Calculated properties

With PET-OMat-S (machine-learned potential), we obtain for spinel magnesium cobaltite an average volume per atom of 9.7 Å³ per atom.

Calculations on bismuth selenide bromide (space group Pnma) with r²SCAN yield an average volume per atom of 32.0 Å³ per atom.

With GGA-PBE, we obtain for HfZrPb2O6 (space group R3m) an average volume per atom of 14.8 Å³ per atom.

With GGA-PBE, we obtain for TaTlS3 (space group Pnma) an average volume per atom of 24.4 Å³ per atom. Measurements on TaTlS3 (Pnma) find a volume of 22.97 Å³/atom (diffraction).